Computed values

Q: What does Boltzmann equation in PET-MAD, on a structure that the potential relaxed and DFT didn't give for BeLi₂S₄Si [P-42c] (temperature: 300)?
A: The mean lattice thermal conductivity at 300 K by the Boltzmann equation in a learned potential is 15.96 W/(m K), the lattice thermal conductivity in its best direction at 300 K by the Boltzmann equation in a learned potential is 16.57 W/(m K), the lattice thermal conductivity in its worst direction at 300 K by the Boltzmann equation in a learned potential is 15.65 W/(m K), the ratio of the best direction's lattice thermal conductivity to the worst's at 300 K by the Boltzmann equation in a learned potential is 1.06, the mean lattice thermal conductivity with one isotope of each element at 300 K by the Boltzmann equation in a learned potential is 16.24 W/(m K) and the mean width of the phonons, as a share of their frequency, at 300 K by the Boltzmann equation in a learned potential is 0.73 %.

Q: What does r2SCAN+U give for Mg2CrNb2O8 [P21/c]?
A: The density is 4.73 g/cm³ and the energy above competing phases is 91 meV/atom.

Q: What does HSE06 give for B₂FeO₄ [I-4]?
A: The static permittivity is 12.

Q: What does r2SCAN give for Ag₄Li₅Sb₃(2-1-12) [P31m] (remark: perhaps lowered by a distortion)?
A: The surface energy is 0.6 J/m².

Task: estimate the r2SCAN result for CoSnZn₂ [P4₂/mnm].
Answer: theoretical band gap 0.0 eV

Task: estimate the r2SCAN result for the (111) surface of ScTi3C4 [Pm-3m].
Answer: surface energy 1.9 J/m²

Q: What does r2SCAN give for K₂O₁₂SrV₄ [P4/nbm]?
A: The energy of formation is -2.7 eV per atom.

Task: estimate the r2SCAN result for ZrO2-type tin dioxide [Pbca].
Answer: bulk modulus 209 GPa
In the lab, SnO2 (P42/mnm) shows a bulk modulus of 205 GPa.

Task: estimate the r2SCAN+rVV10 result for Ag₂HgO₂ [P2₁/c].
Answer: volume 17 Å³ per atom
Experiment gives Ag2HgO2 (P43212) a volume of 16.05 Å³/atom (diffraction).

Task: estimate the r2SCAN+rVV10 result for Ga₆LiNaP₈Sn₂(0001) [P3m1] (remark: may be polar).
Answer: surface energy 0.8 J/m²

Task: estimate the r2SCAN+rVV10 result for Ba₆CoO₁₈Sc₂Ta₃ [P-6m2].
Answer: volume 14 Å³ per atom

Task: estimate the anisotropic Eliashberg theory in r2SCAN result for AcBi2 [C2/m].
Answer: superconducting temperature by anisotropic Eliashberg theory in r2SCAN 1.3 K

Task: estimate the r2SCAN+rVV10 result for Hg2TaNbH2S4 [P-6m2].
Answer: shear modulus 22 GPa and Young's modulus 57 GPa

Q: What does r2SCAN give for Al3V8(BO3)11 [R32]?
A: The density is 3.93 g/cm³, the energy above competing phases is 24 meV/atom and the cohesive energy is 6.52 eV/atom.

Q: What does r2SCAN+rVV10 give for GeNaPrS₂Te [P3m1]?
A: The shear modulus is 23 GPa and the Young's modulus is 59 GPa.

Task: estimate the HSE06 result for HfNNbO₃ [P2₁].
Answer: electronic permittivity 5.90, lowest optical vibration at Γ 126 cm⁻¹ and highest vibration at Γ, with the longitudinal shift 819 cm⁻¹